{"compound": "chalcopyrite cadmium germanium arsenide", "system": "lithium at the germanium position, x_Li = 10%", "method": "PBEsol", "calculated energy gap between occupied and unoccupied states [eV]": 0.000}
{"compound": "kesterite copper zinc germanium sulfide", "space_group": "I-4, tetragonal", "system": "rhodium at the germanium position, site fraction 1/4", "method": "LDA", "remark": "doubtful: it includes the strain energy of another functional's geometry", "substitution energy [eV]": 1.28}
{"compound": "TlBaSb", "space_group": "P63mc, hexagonal", "method": "PBEsol", "bulk modulus K [GPa]": 31}
{"compound": "AuAgCaGeS4", "space_group": "C2, monoclinic", "method": "PBEsol", "calculated band gap Eg [eV]": 0.41}
{"compound": "Zn2Pd3Nb (110) surface", "space_group": "P4/mmm, tetragonal", "system": "d_slab = 8.0 Å", "method": "r2SCAN", "calculated band gap Eg [eV]": 0.00}
{"compound": "USb2O6", "space_group": "C2/m, monoclinic", "method": "r2SCAN+D3(BJ)", "unit-cell parameter a [Å]": 13.57, "b-axis lattice constant [Å]": 3.978, "cell parameter along the c axis [Å]": 5.090, "calculated density [g/cc]": 7.194, "mean nearest-neighbour distance [Å]": 1.935, "lattice parameter β (conventional cell) [degrees]": 104.0, "measured": "a = 13.49, b = 4.003, c = 5.142 Å (crystal structure determination, on the paper's own axes)"}
{"compound": "Ru6MoCr", "space_group": "P-6m2, hexagonal", "method": "SevenNet-l3i5 (machine-learned potential)", "arithmetic mean of the Voigt and Reuss shear moduli [GPa]": 79.98, "VRH-averaged elastic modulus E [GPa]": 220.0, "maximum zone-centre vibrational frequency of the computational cell [cm^-1]": 229.4, "ΔH_mix relative to CrRu3 (P63/mmc) and MoRu3 (P63/mmc) [meV per atom]": 3.631, "νH": 0.375, "longitudinal sound velocity vl (polycrystalline) [km s⁻¹]": 5.977}
{"compound": "ordered InTe0.25S0.75", "space_group": "Pm, monoclinic", "system": "neutral tellurium monovacancy, 32-site supercell, all Δμ = 0 relative to the elemental phases", "method": "r2SCAN", "energy of formation [eV]": 1.44}